Computed values

1. BTeZr2 (space group P6_3/mmc, #194): optB88-vdW density of states within about 0.4 eV of the Fermi level 0.456 states/eV per atom
2. Ag3In8Zn(111) (space group Pm-3m, #221), t_film = 7.5 Å: HSE06 (remark: doubtful: it includes the strain energy of another functional's geometry) surface energy 0.54 J/m²
3. tetragonal lanthanum vanadate: HSE06 calculated widest gap near the Fermi level 4.678 eV, calculated gap between filled and empty levels 4.678 eV; vs measured: LaVO4 (monoclinic monazite, P21/c): band gap = 3.4 eV (powder, 300 K, diffuse reflectance)
4. GaNi2Zr, thin (110)-oriented layer, thickness ≈ 8 Å, Al substituted for the outermost Ga: HSE06 density of states within about 0.2 eV of the Fermi level 0.364 states/eV per atom
5. Au5BiS4(100) (space group P-1, #2), t_film = 8.1 Å: r²SCAN+SOC (remark: doubtful: it includes the strain energy of another functional's geometry) surface energy 0.18 J/m²
6. Ba2LaO6Ta (space group R-3, #148), neutral O_{i}, simulation box of 30 atoms: HSE06 calculated widest gap near the Fermi level 5.012 eV, calculated gap between filled and empty levels 5.012 eV
7. AgCl3Mg (space group P2_1/m, #11), neutral V_{Cl} (next to 3 Mg), vs. pure elements, 40 atoms/cell: PBEsol formation energy 4.14 eV
8. NbNi2 (space group Fd-3m, #227), Au_{Ni}, 1 of 16 replaced: HSE06 density of states within about 0.4 eV of the Fermi level 0.671 states/eV per atom, spin polarisation near the Fermi level -1.01 %, net spin moment of the cell 15.7 μB, largest spin moment on one atom 0.757 μB
9. CaPdMnGe2 (space group I-4m2), (100) surface, 8.3 Å film: r²SCAN+rVV10 (remark: doubtful) spin polarisation near the Fermi level -10.54 %
10. MnNi2Zn (space group Fm-3m, #225), Co_{Ni}, 1 of 16 replaced: PBEsol lattice constant a 5.684 Å, mean distance from the doped site to its 8 nearest neighbours 2.455 Å, change in volume per atom -0.170 %
11. Ca5O6Zn (space group C2/m, #12), Hg_{Zn}, 1 of 4 replaced: HSE06 substitution energy 2.06 eV
12. Cu6InSi (space group Pmm2, #25), neutral V_{Cu} (site 1 of 4), simulation box of 32 atoms: r2SCAN density of states within about 0.4 eV of the Fermi level 0.297 states/eV per atom